Calculated properties

* Ta8BC3 (space group #89): TPSS (remark: doubtful: it includes the strain energy of another functional's geometry) formation energy per atom -0.31 eV atom⁻¹
* graphite (C) (space group P63/mmc), neutral C vacancy (site 1 of 2), 36-atom cell, from the pure elements: vdW-DF-cx (remark: doubtful: it includes the strain energy of another functional's geometry) energy of formation 7.94 eV
* Nb2S3Te (space group P3m1), neutral Te vacancy, 24-atom cell: PBE+D3(BJ) average outward displacement of the defect's nearest neighbors 0.124 Å, maximum host-atom displacement Δr_max 0.355 Å
* β-silicon nitride, O_N (site 2 of 2), 1 in every 16 substituted: GGA-PBE calculated widest gap in the density of states around E_F 3.988 eV, calculated gap between the highest occupied and lowest unoccupied levels 0.000 eV; vs expt.: undoped Si3N4 (amorphous): band gap = 5.0 eV (stoichiometric)
* ThBi2 (space group #129), (100) face, d_slab = 11.3 Å: r²SCAN+SOC E_vac − E_F 3.98 eV
* IrSbTe (space group #29), (100) face, d_slab = 12.8 Å: GGA-PBEsol avg. NN distance r_NN 2.591 Å, height difference between the highest and lowest nuclei in the film 11.18 Å, smallest interatomic separation 2.527 Å
* In5Al2GaP3Sb5 (space group #6): SevenNet-l3i5 (machine-learned potential) volume per atom 30.1 Å³/atom
* Ge4Se3Te (space group Cmc21): LAK calculated minimum direct band gap 1.031 eV
* Na2CdPb (space group #216), Cd_Pb[0], 32 atoms/cell: GGA-PBEsol DOS within ~0.4 eV of E_F 0.225 states/eV per atom
* Zn3CdTe4 (space group #215): Stillinger-Weber (force field) volume per atom 29.7 Å³/atom
* BaCa3F4Cl4 (space group I4mm): WC volume per atom 18.5 Å³/atom
* CaBe2Ge2 (space group #129): GGA-PBEsol volume per atom 15.7 Å³/atom; vs expt.: volume = 16.03 Å³/atom (diffraction)